Computed values

* GaZnCuRu (space group Pmmm, orthorhombic): r2SCAN meta-GGA volume 13.1 Å³ per atom
* GaRhY (space group Pnma, orthorhombic): r2SCAN meta-GGA volume 19.0 Å³ per atom
* Al5PdRhCa (space group Imm2, orthorhombic): r2SCAN meta-GGA volume 18.0 Å³ per atom
* Al3Co8Mn4Ge (space group R-3m, rhombohedral): r2SCAN meta-GGA volume 11.4 Å³ per atom
* Ga2La5Si (space group I4/mcm, tetragonal): r2SCAN meta-GGA volume 29.3 Å³ per atom
* Sn2Au2Ni3 (space group R-3m, rhombohedral): r2SCAN meta-GGA volume 15.7 Å³ per atom
* CaRbAsO4 (space group Cmcm, orthorhombic): r2SCAN meta-GGA volume 15.8 Å³ per atom
* C12H10CoKN10 (space group C2/c, monoclinic): r2SCAN+rVV10 volume 11.7 Å³ per atom; vs experimental value: volume 12.08 Å³/atom (93 K, diffraction)
* TeSe2 (space group C2/m, monoclinic): r2SCAN+rVV10 volume 32.1 Å³ per atom
* Sc5Co2AgIn2 (space group P4/mbm): r2SCAN meta-GGA volume 19.6 Å³ per atom
* Mg2BaCs3Br9 (space group P-3m1, trigonal): r2SCAN+rVV10 volume 35.4 Å³ per atom
* Al6PdCa2 (space group P-3m1, trigonal): r2SCAN meta-GGA volume 19.6 Å³ per atom